First-principles data

| compound | symmetry | case | theory | remark | result | measured |
|---|---|---|---|---|---|---|
| CuMg5Rh6(001) surface | Immm | 13.0 Å film | DFT-r2SCAN | - | DOS within ~0.2 eV of EF 0.990 states/eV per atom | - |
| FeMn3Nb4 | Pmmm | - | DFT-r2SCAN | - | lattice parameter a 3.056 Å; b 4.331 Å; lattice constant c 8.629 Å | - |
| S3Zr2 | R-3 | scandium substituting for zirconium (ScZr) (site 2 of 3), 1 in 16 | DFT-r2SCAN | - | DOS within ~0.4 eV of EF 0.405 states/eV per atom | - |
| HfTa5W6 | C2/m | neutral vacant tantalum site (VTa) (site 2 of 3), 24-atom cell, from the pure elements | DFT-PBEsol | - | ΔEf 4.90 eV | - |
| Ag2GeHgSTe3 | Cm | - | DFT-HSE06 | - | calculated VBM–CBM gap 0.76 eV | - |
| F12NiTa2 | P-1 | - | r²SCAN+rVV10 | - | enthalpy of formation -3.27 eV atom⁻¹ | - |
| L12 Co3V | - | molybdenum substituting for vanadium (Mo_V), 1 in 8 | DFT-r2SCAN | - | substitutional energy 0.80 eV | - |
| CoFeTe4 | P2/m | - | PBEsol+DMFT | - | calculated VBM–CBM gap 0.00 eV | - |
| ordered Zr0.5Ti0.5SeTe | - | bromine substituting for tellurium (BrTe) (site 4 of 4) in a sheet, 1 in 12 | DFT-r2SCAN | - | lattice parameter a 3.774 Å; b 13.16 Å; geometric thickness (center to center of the outermost atoms) 3.730 Å; ⟨d⟩ from the doped site to its 3 NNs 2.810 Å; relative change in area per atom -0.258 % | - |
| Ge2Sn(101) surface | I41/amd | 8.2 Å film, hydrogen-capped | N12 | - | CBM depth below vacuum 3.90 eV | - |
| Ge3S2Sn3Te4 | Cm | antimony substituting for tellurium (SbTe) (next to 5 Ge and 1 Sn), 25% Sb | DFT-PBEsol | - | lattice parameter a 22.04 Å; b 4.110 Å; lattice constant c 7.448 Å; ⟨d⟩ from the doped site to its 6 NNs 2.918 Å; lattice volume change on a per-atom basis -1.713 % | - |
| AlPd2Sr | R-3m | lanthanum substituting for strontium (LaSr), 1 in 8 | DFT-r2SCAN | - | lattice parameter a 4.348 Å; lattice constant c 16.05 Å; ⟨d⟩ from the doped site to its 14 NNs 3.412 Å; lattice volume change on a per-atom basis -0.989 % | - |
| Cu3La3Sb4 | I-43d | - | DFT-r2SCAN | - | lattice parameter a 9.888 Å | a = 9.83 Å |
| Pt3Ru5 | C2/m | - | DFT-r2SCAN | - | lattice parameter a 9.432 Å; b 5.414 Å; lattice constant c 4.725 Å; mass density 15.97 g/cm^3; mean NN distance 2.678 Å; conventional unit-cell parameter β 110.0 deg | - |
| AuPd3Sb6Sn2 | R-3 | - | PET-OMAD-S (machine-learned potential) | - | enthalpy of formation -0.29 eV atom⁻¹ | - |
| Ta2RuN3 | P-62m | (10-10) surface, 4.4 Å film | DFT-r2SCAN | - | E_vac − EF 4.67 eV | - |
| CoRhTa4 | P4/mcc | - | DFT-PBEsol | - | DOS within ~0.4 eV of EF 0.854 states/eV per atom; Voigt–Reuss–Hill shear modulus 81.14 GPa; VRH Young's modulus 218.9 GPa; elastic tensor component C11 360.4 GPa; elastic tensor component C12 207.3 GPa; elastic tensor component C13 153.9 GPa | - |
| NbRuP | Pnma | (010) surface, 3.7 Å film | TM | - | DOS within ~0.2 eV of EF 0.979 states/eV per atom | - |
| As2CoRhSr | I-4m2 | - | DFT-PBEsol | - | calculated VBM–CBM gap 0.00 eV | - |
| perovskite O3RhSm(001) surface | - | 8.0 Å film | MACE-MPA-0+D3(BJ) (machine-learned potential) | - | surface energy γ 1.70 J m⁻² | - |
| AsSc3Te3(010) surface | P21/m | 9.9 Å film | DFT-HSE06 | - | calculated VBM–CBM gap 0.72 eV | - |
| BeSe2Zn(010) surface | Pmc21 | 13.2 Å film | DFT-r2SCAN | - | CBM depth below vacuum 2.95 eV | - |
| B4Zr3(100) surface | Immm | 8.0 Å film | SOGGA | - | E_vac − EF 3.42 eV | - |
| Ga2O8SbTa | Cmmm | neutral vacant oxygen site (VO) (next to 2 Ga and 1 Ta), 24-atom cell, from the pure elements | MACE-MPA-0 (machine-learned potential) | - | ΔEf 4.12 eV | - |
| Co4Al13 | Pnnm | Ga substituting for Al (site 8 of 15), 1 in 78 | DFT (LDA) | doubtful: it includes the strain energy of another functional's geometry | substitutional energy 0.25 eV | - |
| CaZnSbH | R-3m | (11-20) surface, 8.6 Å film | DFT-r2SCAN | - | calculated minimum direct band gap 1.491 eV | - |
| CaZnSi2N4 | I-4 | - | DFT-HSE06 | - | calculated VBM–CBM gap 4.13 eV | - |
| ordered Mg0.25Cd0.75S0.75Se0.25 | P3m1 | neutral vacant sulfur site (VS) (site 1 of 3), 32-atom cell | DFT-HSE06 | - | calculated largest gap near EF 2.129 eV; calculated highest occupied to lowest unoccupied eigenvalue gap 2.129 eV | - |
| Ga2Al4As5Sb | R3 | Si substituting for Ga (next to 4 As), 1 in 8 | DFT-r2SCAN | - | lattice parameter a 7.034 Å; lattice constant c 20.06 Å; ⟨d⟩ from the doped site to its 4 NNs 2.449 Å; lattice volume change on a per-atom basis 0.138 % | - |
| Li2TiN2 | P-3m1 | - | PET-OMat-S (machine-learned potential) | - | mean atomic volume 9.0 A^3/atom | - |
| Sr2Rh3PtGa4 | P-4m2 | neutral Rh vacancy (5-fold site), 30-atom cell, from the pure elements | DFT-r2SCAN | - | ΔEf 1.59 eV | - |
| F3InMn(010) surface | Ama2 | 13.5 Å film | HISS | not the ground state | VBM depth below vacuum 6.04 eV | - |